crystal, symmetry, system, functional, remark, volume per atom [A^3/atom], lab value
H12CuSnN2O6, P-1, +3% biaxial strain in the (100) plane, PET-OMat-S+D3(BJ) (machine-learned potential), -, 8.0, unstrained H12CuSnN2O6 (P-1): volume 7.88 Å³/atom (diffraction)
Ti₃SrBa₂O₉, Cmm2, -, PBE+U, doubtful: this method may have relaxed the cell to another structure than the given one, 13.0, -